{"compound": "anduoite (RuAs2)", "system": "neutral arsenic antisite on the ruthenium site (As_Ru), 24-atom simulation cell", "method": "r2SCAN meta-GGA", "average outward relaxation of the first-neighbor shell around the defect [Å]": 0.129, "largest displacement magnitude among host-lattice atoms [Å]": 0.164}
{"compound": "LiBiSeTe", "space_group": "#31", "system": "(100) slab, 6.7 Å slab", "method": "optB88-vdW", "ionization potential [eV]": 5.04}
{"compound": "YSc3AlN5", "space_group": "#160", "method": "DFT (PBE)", "calculated ε(lowest unoccupied) − ε(highest occupied) [eV]": 0.145}
{"compound": "VF4", "system": "sheet", "method": "RPBE", "maximum atom-resolved spin moment [Bohr magnetons]": 0.999}
{"compound": "SbVSe4", "space_group": "#10", "system": "sheet, 1L", "method": "DFT-LDA", "remark": "doubtful", "cleaving energy [J/m²]": 0.30}
{"compound": "ordered MgAl0.5In0.5", "space_group": "#10", "system": "zinc-for-aluminum substitution (Zn_Al), sublattice concentration 1/8", "method": "DFT (PBEsol)", "unit-cell edge length a [Å]": 5.138, "cell length b [Å]": 3.202, "lattice parameter c [Å]": 5.479, "mean distance between the dopant and its 12 nearest neighbours [Å]": 3.094, "relative change in volume per atom [%]": -0.345}
{"compound": "KYS2", "space_group": "#166", "system": "(11-20) slab, 8.1 Å slab", "method": "HSE06@PBE", "calculated energy band gap [eV]": 3.68, "experimental value": "KYS2 (R-3m): optical gap 4.01 eV (at room temperature, from photoluminescence excitation spectra, on an Eu-doped single crystal)"}
{"compound": "ordered Hg0.2Zn0.8S", "space_group": "#160", "method": "PET-MAD-S 1.6 (machine-learned potential)", "B0 [GPa]": 70}
{"compound": "theta-TaN", "space_group": "P-6m2", "system": "(11-20) surface, 7.3 Å film", "method": "DFT (PBEsol)", "average nearest-neighbor distance ⟨dNN⟩ [Å]": 2.135, "slab thickness between the outermost nuclei [Å]": 5.674, "minimum atomic pair distance r_min [Å]": 2.050}
{"compound": "orthorhombic MgGeN2", "space_group": "Pna21", "system": "(010) surface, 13.3 Å film", "method": "DFT (PBE)", "remark": "doubtful: it includes the strain energy of another functional's geometry", "surface energy γ [J/m²]": 1.69}
{"compound": "L12-ordered Cu3Ag", "system": "neutral copper vacancy (V_Cu), 32-atom simulation cell", "method": "DFT-LDA", "electronic density of states near the Fermi level (within about 0.4 eV) [states/eV per atom]": 0.303}
{"compound": "KMgBi", "space_group": "#129", "system": "(100) slab, 7.3 Å slab", "method": "BLYP", "conduction band minimum below the vacuum level [eV]": 2.59}
{"compound": "TaNb3AsP3", "space_group": "Pmm2", "system": "neutral Nb vacancy (next to 6 P), 32-atom cell, from the pure elements", "method": "SevenNet-l3i5 (machine-learned potential)", "defect formation enthalpy ΔHf [eV]": 3.02}
{"compound": "ordered Sc0.5In0.5N", "space_group": "#123", "method": "DFT (PBE)", "calculated energy band gap [eV]": 0.31}
{"compound": "ScSbSTe2", "space_group": "#160", "system": "sheet, 3-layer", "method": "LDA (VWN)", "remark": "doubtful: it includes the strain energy of another functional's geometry", "cleaving energy [J/m²]": 0.70}
{"compound": "MgSiO3 ilmenite", "system": "(0001) slab, 18.3 Å slab", "method": "DFT (PBEsol)", "ionization potential [eV]": 5.18}